We ran LAK on triclinic PtS₂Cl₆ [P1̄] and found that its calculated smallest direct gap is 2.155 eV.
When hexagonal zinc telluride (ZnTe) [P6₄22] is calculated with GGA-PBEsol, the lowest optical phonon at the zone centre (negative if imaginary) is 53.25 cm⁻¹.
When orthorhombic ordered Rb₀.₆Na₀.₂Li₀.₂I [Imm2] is calculated with r²SCAN (remark: doubtful), the hole mass (harmonic mean over directions) is 1.063 m_e.
We ran r²SCAN on B1 aluminium nitride and found that its mean electronic relative permittivity is 4.749, its long-wavelength refractive index (mean over directions) is 2.179 and its birefringence (extraordinary less ordinary index) is 0.000. Measurements on AlN (P63mc) find an electronic permittivity of 4.6. Measurements on AlN (wurtzite, P63mc) find a refractive index of 2.2 (300 K).
We ran SevenNet-l3i5+D3(BJ) (machine-learned potential) on rhombohedral BeCdHg₃S₅ [R3m] (remark: without LO-TO splitting) and found that its highest zone-center phonon frequency is 577 cm⁻¹.
We ran r²SCAN on orthorhombic SrInAlTe₂Se₂ [Pnc2] and found that its formation energy is -1.1 eV per atom.
When tetragonal AgZn₃ [I4/mmm] (using the PdZn₃ cell parameters) is calculated with GGA-PBEsol (remark: doubtful), the mean Fermi velocity is 11.41 10⁵ m/s.
We ran r²SCAN on tetragonal ordered Al₀.₅In₀.₅O [I4mm] and found that its volume is 15 Å³ per atom.
When Ni4Au [C2/m] is calculated with SevenNet-0 (machine-learned potential), the volume is 13 Å³ per atom.
When hexagonal ordered Cs₀.₅K₀.₅LaO₂ [P6̄m2] is calculated with MS-PBEl, the mean electron effective mass is 0.67 electron masses.
We ran r²SCAN on monoclinic hafnium(IV) sulfide (HfS₂) [P2₁/c] and found that its static dielectric constant is 20. In experiments on HfS2 (CdI2 type, P-3m1), the static permittivity is 20.5 (in the basal plane, 298 K, from oscillator fit to reflectance, infrared reflectance).
We ran PBEsol0 on Ge2Sn3S4Se6 [P3m1] and found that its calculated band gap is 1.2 eV.
When tetragonal ordered Mg₀.₅Zn₀.₅O [P4̄m2] ((001) biaxial strain, ε = +1%) is calculated with HSE, the calculated smallest direct gap is 3.458 eV. Measurements on Mg0.5Zn0.5O (alloy, P63mc) find a band gap of 4.5 eV (film).
When monoclinic ScTaIr₂ [Pm] is calculated with WC, the density of states within about 0.2 eV of the Fermi level is 0.569 states/eV per atom and the mean Fermi velocity is 4.607 10⁵ m/s.
We ran GGA-PBEsol on hexagonal FeNiAs [P6̄2m] (remark: not the ground state) and found that its elastic constant C33 is 248.6 GPa, its elastic constant C44 is 82.72 GPa, its largest spin moment on one atom is 1.540 μB, its Poisson's ratio (Hill average) is 0.347, its longitudinal speed of sound in a polycrystal is 5.580 km/s and its transverse speed of sound in a polycrystal is 2.699 km/s.
When monoclinic ordered V₅In₀.₅Ga₀.₅ [C2/m] ((100) biaxial strain, ε = +1%) is calculated with PET-OMAD-S (machine-learned potential), the lowest optical phonon at the zone centre (negative if imaginary) is 68.93 cm⁻¹.
When tetragonal Li₃PTe₄ [I4̄2m] is calculated with DFT-LDA (remark: without LO-TO splitting), the highest zone-center phonon frequency is 412 cm⁻¹.
We ran HISS on LiHg2TlSe2S2 [C2] and found that its hole mass (harmonic mean over directions) is 0.337 m_e and its energy of mixing from LiHg2TlS4 and LiHg2TlSe4 in the I-42m structure is 2.472 meV/atom.
We ran vdW-DF3-opt2 on trigonal Be₆S₅O [P31m] and found that its volume is 13 Å³ per atom.
We ran DFT-LDA on Zr2InAl [P4/mmm] and found that its volume is 19 Å³ per atom.
We ran HSE on rhombohedral ordered AlP₀.₇₅As₀.₂₅ [R3̄m] and found that its lowest optical phonon at the zone centre (negative if imaginary) is 83.31 cm⁻¹.
When triclinic SrCu₂SiS₃Se [P1] ((001) biaxial strain, ε = +1.6%) is calculated with r²SCAN, the calculated smallest direct gap is 1.791 eV.
When Ca2CuO3 [Immm] (+1% uniaxial strain along [001]) is calculated with r²SCAN (remark: without LO-TO splitting), the highest zone-center phonon frequency is 672 cm⁻¹. Experimentally, unstrained Ca2CuO3 (Immm) has a highest zone-centre phonon of 670 cm⁻¹ (powder, FTIR transmission).
When trigonal Sn₂PtS₃Se₃ [P3m1] (under uniaxial strain of +2.4% in the [0001] direction, other dimensions fixed) is calculated with rVV10, the energy relative to the unstrained cell is 1.193 meV/atom and the uniaxial stress, positive in tension is 0.667 GPa.
When monoclinic ordered Zr₀.₅Ti₀.₅NbN [Pm] is calculated with HSE, the density of states within about 0.2 eV of the Fermi level is 0.260 states/eV per atom.
When orthorhombic VFeIrPt [Pmmm] is calculated with GGA-PBEsol (remark: doubtful), the Poisson's ratio (Hill average) is 0.238, the longitudinal speed of sound in a polycrystal is 5.450 km/s, the transverse speed of sound in a polycrystal is 3.197 km/s and the elastic Debye temperature is 446.3 K.
We ran rVV10+U+SOC on rhombohedral BaMgC₂O₆ [R3̄] and found that its calculated band gap is 4.4 eV.
We ran r2SCAN+D3(BJ) on Y2In2Se3S3 [Cm] and found that its formation energy is -1.5 eV per atom.
We ran r²SCAN on tetragonal Cs₂HgGeSe₄ [I4̄2m] (under uniaxial strain of -3.6% in the [110] direction, other dimensions fixed) and found that its lowest optical phonon at the zone centre (negative if imaginary) is 34.50 cm⁻¹, its mean electronic relative permittivity is 5.251 and its long-wavelength refractive index (mean over directions) is 2.292.
When monoclinic CsAlSe₃ [Cc] ((001) biaxial strain, ε = +1.6%) is calculated with GGA-PBEsol (remark: doubtful: two programs disagree under PBEsol), the volume is 33 Å³ per atom.
When trigonal SnSi₆C [P3m1] (P = 5 GPa) is calculated with DFT-LDA, the volume is 18 Å³ per atom.
When trigonal In₃AlN₃P [P3m1] is calculated with r²SCAN, the lattice constant a is 3.619 Å, the lattice constant c is 11.71 Å, the density is 5.555 g/cm³ and the mean distance to the nearest neighbour is 2.112 Å.